Computed values

Q: What does r2SCAN meta-GGA give for TlC4O2F2 (No. 2) (+1.5% uniaxial strain along [010])?
A: The unit-cell edge length a is 3.632 Å, the length of lattice vector b is 6.885 Å, the c lattice constant is 10.15 Å, the D_calc is 4.436 g/cm^3, the avg. NN distance rNN is 1.484 Å and the shortest center-to-vertex distance in the Tl coordination polyhedron is 2.785 Å.
Measurements on TlC4O2F2 (P-1) find a = 3.718, b = 6.76, c = 10.202 Å (293 K, X-ray diffraction, on the paper's own axes).